Computed values

At the r²SCAN level, P substituting for S in Ga2S2Te in I41md (1 in 12) (remark: doubtful) shows a net magnetic moment of the simulation cell (spin only) of 0.333 Bohr magnetons and a largest on-site spin moment of 0.071 Bohr magnetons.
At the r²SCAN+rVV10 level, Hg on the Ga site (Hg_Ga) (5-fold site) in Ba₂Zn₄Ga₃Ge in C222 (1 in every 9 substituted) (remark: doubtful) shows a substitutional energy of 0.07 eV.
At the TM level, the U₂Ir₂In(100) surface in P4/mbm (3.8 Å thick) (remark: doubtful: it includes the strain energy of another functional's geometry) shows a surface energy γ of 1.98 J m-2.
According to PBEsol+DMFT, Co substituting for Al (site 3 of 3) in FeAl6 in Cmcm (1 in 24) has a maximum PM-phase persistent d-shell moment of 0.276 Bohr magnetons and a largest equal-time local magnetic moment of any d shell of 1.633 Bohr magnetons.
At the r²SCAN level, the Cu3Au-type MnPd₃(111) surface (6.7 Å thick) (remark: doubtful: it includes the strain energy of another functional's geometry) shows a surface energy γ of 1.51 J m-2.
According to mBEEF, a neutral Pd monovacancy (V_Pd) (next to 2 Si) in Pd₅Si in Cmcm (periodic cell with 36 atoms) has a near-Fermi-level density of states (DOS, window half-width ≈ 0.4 eV) of 0.658 states/eV per atom.
At the GFN1-xTB (tight binding) level, Si₃Ge in Fmm2 shows an atomic volume of 23.7 Å^3/atom.
At the r²SCAN level, a neutral Si vacancy (9-fold site) in HfRh6Si4 in P-6m2 (33-atom cell) shows an average outward relaxation of the first-neighbor shell around the defect of -0.037 Å and a greatest distance moved by any host atom of 0.109 Å.
At the GGA-PBEsol level, neutral Ca on the Zn site (Ca_Zn) in SrCaNiZn in R3m (periodic cell with 28 atoms) shows a near-Fermi-level density of states (DOS, window half-width ≈ 0.4 eV) of 0.685 states/eV per atom.
According to PET-MAD-S 1.6 (machine-learned potential), Ge substituting for P (next to 4 Al) in GaAl5N4P2 in P3m1 (1 in 8) has a substitutional energy of 1.72 eV.
According to r²SCAN, a neutral Mg-on-Sc antisite in Mg2Sc3MnS8 in R-3m (28-atom cell) has an average outward relaxation of the first-neighbor shell around the defect of 0.007 Å and a greatest distance moved by any host atom of 0.079 Å.
According to HSE, neutral Li in an interstitial position (Liᵢ) in TlFeF₆ in R3̄ (32-atom supercell, elemental reference states) (remark: doubtful: it includes the strain energy of another functional's geometry) has a ΔE_f of -2.93 eV.
At the HSE06+D3(BJ) level, a sheet of RhTeCl in C2/m (3 layers) shows a calculated lowest direct band-gap energy E_dir of 1.846 eV and a hole effective mass m_h* harmonically averaged over directions of 2.006 m_e. In experiments on bulk RhTeCl (C2/m), the band gap is 0.7 eV (295 K, transmission EELS excitation onset).
According to HSE, RuRh2Pd in P4/mmm has a calculated band-gap energy of 0.00 eV.
At the GGA-PBEsol level, Gd₂ZrO₅ in Cmcm shows an atomic volume of 15.9 Å^3/atom.
At the HSE level, MnFe₂Ni in P4mm shows a net spin moment of 2.48 μB per atom.
According to PET-OMAD-S (machine-learned potential), MgC₂ in P4₂/mnm has an atomic volume of 12.6 Å^3/atom.
At the HSE level, the Zr₂Fe₃Si(101̄0) surface in P6₃/mmc (4.3 Å thick) shows a near-Fermi-level density of states (DOS, window half-width ≈ 0.2 eV) of 0.438 states/eV per atom, a spin polarization near E_F of 10.96 % and a largest on-site spin moment of 2.928 Bohr magnetons.
At the r²SCAN+SOC level, the Pt₄B(0001) surface in R3̄m (21.0 Å thick) (remark: doubtful: it includes the strain energy of another functional's geometry) shows a surface energy γ of 1.37 J m-2.
According to LDA, the C40 NbSi₂(0001) surface in P6₂22 (11.0 Å thick) has a near-Fermi-level density of states (DOS, window half-width ≈ 0.2 eV) of 0.775 states/eV per atom.
At the HSE level, a neutral Zn monovacancy (V_Zn) (next to 2 Pd and 8 Zn) in ZrPdZn₁₁ in P1̄ (26-atom supercell, elemental reference states) (remark: doubtful: it includes the strain energy of another functional's geometry) shows a ΔE_f of 0.95 eV.
According to PET-OMat-S (machine-learned potential), the Ba₃As(112̄0) surface in R3̄m (6.9 Å thick) has a surface energy γ of 0.32 J m-2.
According to LDA, a sheet of SrGe2As2 in R-3m (3 layers) has a cleavage energy of 0.94 J m-2.
At the GGA-PBEsol level, As on the Te site (As_Te) in KAuTe in P6₃/mmc (1 in every 8 substituted) (remark: doubtful) shows a net magnetic moment of the simulation cell (spin only) of 0.312 Bohr magnetons and a largest on-site spin moment of 0.026 Bohr magnetons.
At the r²SCAN+D3(BJ)-ATM level, the InAl₃P₃As(010) surface in Cm (7.9 Å thick) shows a calculated lowest direct band-gap energy E_dir of 1.930 eV.
According to r²SCAN+D3(BJ), Al on the Ta site (Al_Ta) in 2H-TaSe₂ in P6₃/mmc (1 in every 8 substituted) (remark: doubtful: the cells may differ in a second way, such as a distortion that only some of them made, so their differences needn't come from the stated change) has a near-Fermi-level density of states (DOS, window half-width ≈ 0.4 eV) of 0.465 states/eV per atom.
At the GGA-PBEsol level, the GdFeO3-type YVO₃(100) surface (8.4 Å thick) shows a net spin moment of 0.40 μB per atom.
At the HSE level, a neutral C interstitial in Mg4Bi3 in I-43d (28-atom cell) shows a near-Fermi-level density of states (DOS, window half-width ≈ 0.4 eV) of 0.188 states/eV per atom.
At the GGA-PBEsol level, Fe substituting for Co (site 3 of 3) in RuCoAl2 in P4mm (1 in 12) shows a near-Fermi-level density of states (DOS, window half-width ≈ 0.4 eV) of 0.636 states/eV per atom.
At the HSEsol level, the PdNiCu₂(112̄0) surface in R3̄m (7.8 Å thick) (remark: doubtful: it includes the strain energy of another functional's geometry) shows a surface energy γ of 1.71 J m-2.
At the GGA-PBEsol level, Ge on the Bi site (Ge_Bi) in Mg₃Rh₃Bi in R3̄m (1 in every 4 substituted) shows a substitutional energy of -1.08 eV.
According to GGA-PBEsol, Sc2Nb2Fe2Si3Ge in Cm has a near-Fermi-level density of states (DOS, window half-width ≈ 0.4 eV) of 0.763 states/eV per atom and a mixing enthalpy with respect to C2/m ScNbFeSi₂ and C2/m ScNbFeGe₂ of 30.38 meV/atom.